Formula & Symmetry & Case & Method & Remark & Work function [eV] & experimental value \\
\hline
PtPd2Te3Se3 & R3 & sheet, 2 layers & HSE06+D3(BJ) & doubtful: this k-mesh is coarse for a metal & 4.36 & - \\
AuBi & - & slab model of the (10$\bar{1}$0) surface, about 12 Å thick & HSE06 & - & 3.99 & - \\
Cu$_3$Sn$_2$Bi(10$\bar{1}$0) & P6$_3$/mmc, No. 194 & 10.9 Å film & HISS & - & 4.50 & - \\
SrScPt$_2$Zn(100) & I$\bar{4}$m2, No. 119 & 8.3 Å film & HSE06 & - & 3.29 & - \\
Mg$_5$Zn$_4$(100) & I4/mmm, No. 139 & 13.1 Å film & HSE06 & - & 3.64 & - \\
Sc$_3$Sb$_2$Te(010) & C2/m, No. 12 & 12.3 Å film & r²SCAN & - & 4.01 & - \\
La$_3$Ni(100) & Pnma, No. 62 & 10.5 Å film & r²SCAN & - & 2.92 & - \\
Sr$_3$Au$_2$Ga$_4$(001) & C2/m, No. 12 & 16.9 Å film & PBEsol & - & 2.56 & - \\
Y4AgIn & P4/mmm & (110) surface, 7.5 Å film & PBEsol & - & 3.22 & - \\
AuO(110) & P2$_1$/c, No. 14 & 14.0 Å film & WC & - & 6.20 & - \\
Ta$_2$VFe(110) & P4/mmm, No. 123 & 8.7 Å film & LDA & doubtful & 4.79 & - \\
CaRuCuSi$_2$(100) & I$\bar{4}$m2, No. 119 & 8.0 Å film & PBEsol & - & 3.97 & - \\
TiNbWAl(110) & P4mm, No. 99 & 4.6 Å film & rev-vdW-DF2 & - & 4.84 & - \\
Ni$_2$SnAs(001) & Pmmn, No. 59 & 13.0 Å film & mBEEF & - & 4.65 & - \\
Ru$_2$Rh(0001) & P$\bar{3}$m1, No. 164 & 12.8 Å film & r²SCAN & - & 5.01 & - \\
LaRuCo$_2$(11$\bar{2}$0) & R3m, No. 160 & 6.2 Å film & r²SCAN & - & 3.54 & - \\
LuCuAs$_2$(100) & P4/nmm, No. 129 & 9.5 Å film & HSE03 & - & 4.57 & - \\
Mg$_5$Hf$_3$(110) & P4/mmm, No. 123 & 4.4 Å film & r²SCAN & - & 3.52 & - \\
SrAg$_2$GaS$_4$(100) & I$\bar{4}$2m, No. 121 & 6.7 Å film & r²SCAN & - & 6.32 & - \\
Y$_2$N(10$\bar{1}$1) & R$\bar{3}$m, No. 166 & 8.9 Å film & r²SCAN & - & 3.17 & - \\
Ta$_2$Te$_3$ & - & neutral vacant tellurium site (VTe) (site 3 of 3) in a sheet, 30-atom cell & MS-PBEl & - & 4.27 & - \\
Sc$_3$AuAl$_2$ & - & slab model of the (110) surface, about 10 Å thick & r²SCAN & - & 3.58 & - \\
MgZrPd2 & - & (110) film, about 9 Å thick & HSE06 & - & 3.89 & - \\
NiAl$_2$ & - & slab model of the (100) surface, about 8 Å thick ({100} on the underlying tetragonal axes), with Si for the outermost Al & HSE06 & - & 4.65 & - \\
Ca$_6$Sn$_2$O(111) & Fm$\bar{3}$m, No. 225 & 22.5 Å film & TASK & - & 2.79 & - \\
MnFeAs(10$\bar{1}$0) & P$\bar{6}$2m, No. 189 & 16.1 Å film & HSE06 & - & 4.26 & - \\
D024 TiPt$_3$(0001) & P6$_3$/mmc, No. 194 & 15.7 Å film & vdW-DF3-opt1 & - & 5.46 & TiPt3 (Pm-3m): work function = 5.02 eV (single crystal, (111) face, ultraviolet photoelectron spectroscopy) \\
SrAl(11$\bar{2}$0) & R$\bar{3}$m, No. 166 & 6.7 Å film & LDA & - & 3.27 & - \\
ThSe & - & slab model of the (110) surface, about 10 Å thick, with Hf for the outermost Th & v2-sregTM & - & 3.39 & - \\
WMo3Ru4 & P-6m2 & (11-20) surface, 5.5 Å film & HSE06 & - & 4.43 & - \\
In$_2$SbSe(110) & P4/mmm, No. 123 & 11.9 Å film & HSE06 & - & 4.39 & - \\
PbTe3 & P4/nmm & (100) surface, 11.2 Å film & HSE06 & - & 4.43 & - \\